Computed values

Pb5Zn5Se8Te2 (space group P1) by r²SCAN → lattice parameter a 4.133 Å, lattice parameter b 10.26 Å, unit cell dimension c 15.31 Å
WHfSi (space group Pnma) by GAM → density of electronic states g(E) within roughly 0.4 eV on either side of the Fermi level 0.402 states/eV per atom
Ga₂Ag₂Mg₂Ba (space group R3̄m), indium atom occupying a gallium lattice site (InGa), on 1 of 8 sublattice sites by r²SCAN → substitution energy E_sub 0.01 eV
Mo₂TaB₂(100) surface (space group P4/mbm), 9.1 Å slab by GGA-PBEsol → E_vac − E_F 4.58 eV
AgScTe₂(001) surface (space group P4̄2₁m), 9.1 Å slab by r2SCAN+D3(BJ) → ionization potential (IP) 5.55 eV
Ir₃Ti₂Zr₃ (space group P6₃/mcm), neutral titanium-on-iridium antisite defect (TiIr), supercell of 32 atoms by r²SCAN → avg. 1NN radial relaxation around the defect (+ outward, − inward) 0.034 Å, largest displacement of a host atom 0.123 Å
Ru₂WTa₃ (space group Imma) by GGA-PBEsol (remark: without LO-TO splitting) → highest optical phonon frequency at Γ 210 cm-1
Ti2Pd2Sn (space group R-3m) by GGA-PBEsol → volume 16.2 Å³ per atom
CoW(112̄0) surface (space group R3̄m), 4.0 Å slab by optB88-vdW (remark: doubtful: it includes the strain energy of another functional's geometry) → surface formation energy 2.83 J m-2
Ba8Sr6Ir (space group R-3), (0001) surface, 14.1 Å film by GGA-PBEsol → E_vac − E_F 2.48 eV
Zn₄TiZr (space group F4̄3m) by r²SCAN → lattice parameter a 7.222 Å
IrV₈(100) surface (space group I4/mmm), 4.4 Å slab by r2SCAN+SOC → E_vac − E_F 3.73 eV
La2FeIr4Ge3 (space group P-4m2), neutral Ar interstitial, 30-atom cell, from the pure elements by GGA-PBEsol (remark: not the ground state) → defect formation energy 6.80 eV
chalcopyrite AgAlS2 (space group I-42d), Pt substituting for Al, 1 in 10 by MACE-MPA-0+D3(BJ) (machine-learned potential) → substitution energy E_sub 3.85 eV
HfTl₂Cl₄I₂ (space group C2/m) by GGA-PBEsol → calculated band gap 2.64 eV
NiPt₂Ge₄(112̄0) surface (space group R3̄m), 7.8 Å slab by HSE (remark: doubtful: it includes the strain energy of another functional's geometry) → surface formation energy 1.05 J m-2
In₂Mg (space group Cm) by HSEsol → density of electronic states g(E) within roughly 0.2 eV on either side of the Fermi level 0.382 states/eV per atom
orthorhombic CuGeO₃ (space group Pmma), 2D slab, 2 ML by HSE03 (remark: not the ground state) → calculated band gap 3.00 eV; vs expt.: bulk CuGeO3 (Pmma): optical gap 3.5 eV (roughly, at an unstated temperature, from the absorption edge)
SnInAg₅ (space group P4/mmm), antimony atom occupying a tin lattice site (SbSn), on 1 of 4 sublattice sites by optB88-vdW (remark: doubtful: it includes the strain energy of another functional's geometry) → substitution energy E_sub -0.08 eV
AlMn₂Cr (space group P4/mmm) by PET-OMat-S (machine-learned potential) → volume 11.7 Å³ per atom
WSnO₅ (space group C2), bismuth atom occupying a tin lattice site (BiSn), on 1 of 4 sublattice sites by optB86b-vdW (remark: doubtful) → cell spin magnetic moment 0.259 Bohr magnetons, largest local spin magnetic moment μ_spin 0.054 Bohr magnetons
CeScSi (space group I4/mmm) by r²SCAN (remark: doubtful: the cell isn't fully relaxed) → ΔH_f -0.64 eV/atom
Pd₉TiMg₂ (space group P4/mmm), neutral palladium vacancy (VPd) (site 2 of 4), 48-atom simulation cell, with respect to the elemental phases by r²SCAN → defect formation energy 1.39 eV
AlScN₂ (space group C2/m), germanium atom occupying an aluminum lattice site (GeAl) (site 3 of 3), on 1 of 8 sublattice sites by r²SCAN → lattice parameter a 13.33 Å, lattice parameter b 3.025 Å, unit cell dimension c 10.09 Å, average distance from the dopant site to its 6 nearest neighbors 2.085 Å, relative change in mean atomic volume 0.223 %
AlIn₄P₅ (space group I4̄m2) by LDA → transverse acoustic velocity v_T in polycrystalline form 2.839 km s⁻¹, Θ_D (elastic) 326.7 K
CuGa3As2Te2 (space group P-4m2), Bi substituting for As, 1 in 8 by HSE (remark: doubtful: it includes the strain energy of another functional's geometry) → substitution energy E_sub 1.08 eV
scheelite-type VScO₄, lanthanum atom occupying a vanadium lattice site (La_V), on 1 of 8 sublattice sites by HSE (remark: doubtful: it includes the strain energy of another functional's geometry) → substitution energy E_sub 4.32 eV
L12 Cu₃Au, manganese atom occupying a gold lattice site (MnAu), on 1 of 8 sublattice sites by LDA → density of electronic states g(E) within roughly 0.4 eV on either side of the Fermi level 0.332 states/eV per atom, spin polarization near E_F -14.24 %, cell spin magnetic moment 3.448 Bohr magnetons, largest local spin magnetic moment μ_spin 3.374 Bohr magnetons
Ga₃InPd₁₈Ta₂ (space group I4/mmm) by MACE-MPA-0 (machine-learned potential) → ΔH_f -0.50 eV/atom
ZrSc₂Mg₂(101) surface (space group I4/mmm), 9.5 Å slab by r²SCAN → average nearest-neighbour interatomic distance 3.080 Å, separation of the film's two opposite outermost atomic planes 8.876 Å, shortest interatomic contact 3.021 Å
TlMgCsF₄ (space group I4mm) by r²SCAN (remark: doubtful) → electron effective mass 0.66 m₀
InGaP2 (space group R-3m), (11-20) surface, 9.9 Å film by HSE → calculated band gap 1.20 eV; vs expt.: InGaP2 (phase not stated): band gap 1.83 eV (p-type layer in tandem cell)